At the r2SCAN level, LiNiCuSi (F-43m) shows a V/N of 10.9 Å³ per atom. At the r2SCAN level, CoRh4Ge2 (P4/mmm) shows a shear modulus of 87 GPa and a Young's modulus of 230 GPa. According to r2SCAN, NbRh3Ga2 (P2_1/m) has a magnetization M of 0.00 μB/atom. When NiMoO4 (C2/m) is measured, the ordered moment is 1.45 μB (for Ni, 1.5 K, neutron powder diffraction). According to r2SCAN+rVV10, alpha-NiMoO4 (C2/m) has a largest atom-resolved magnetic moment of 1.62 μB, a volume magnetization μ0M of 0.00 T and an energy gain of the FM state over the most stable alternative spin configuration of -1 meV per magnetic atom. At the r2SCAN level, Hf3Cu2Sn (P4/nmm) shows a magnetization M of 0.00 μB/atom. At the r2SCAN level, RbLaZnTe3 (C2/m) shows a ΔEf of -1.35 eV per atom. According to r2SCAN, the (11-20) surface of K7LiPb8O12 (R3) has a surface energy of 0.47 J/m². At the r2SCAN level, MoSeS (Pmma) shows a magnetization M of 0.00 μB/atom. Experimentally, Fe (Im-3m) has a saturation magnetisation of 2.15 T (purified). Experimentally, Fe (γ, Fm-3m) has an ordered moment of 0.7 μB (for Fe, neutron diffraction). According to r2SCAN, Fe (Fmmm) has a largest atom-resolved magnetic moment of 3.01 μB, a volume magnetization μ0M of 2.54 T, an absolute spin polarisation at the Fermi level of 64 % and an energy gain of the FM state over the most stable alternative spin configuration of 39 meV per magnetic atom. According to the study of a defect (r2SCAN+rVV10, against HSE06's band edges), a substitutional Ca impurity at the K site in Cs3KAu2Br2 (P4/mmm) has an E_form (mid-gap Fermi level, growth conditions favoring the defect) of 0.08 eV. At the r2SCAN level, Y12Co5Al (Immm) shows a ρ_calc of 5.19 g/cc, a formation energy ΔEcp relative to the most competing phases of -2 meV atom⁻¹, a cohesive energy per atom of 4.39 eV per atom and a DOS(EF) of 0.66 per eV per atom. According to PBEsol, Ti2Os3Si (Cmmm) has a bulk modulus of 284 GPa. According to r2SCAN, Ba6Ag5Te9 (Cm) has a ΔEf of -1.27 eV per atom. At the r2SCAN+rVV10 level, CsGaSiSe4 (I-4) shows a ΔEf of -0.92 eV per atom. According to r2SCAN+rVV10, Ti6ZnSb (Pm-3) has a shear modulus of 63 GPa and a Young's modulus of 160 GPa. According to r2SCAN+rVV10, the (11-2) face of K2PbSnI2Cl4 (P2_1/c) (remark: perhaps lowered by a distortion) has a surface energy of 0.21 J/m².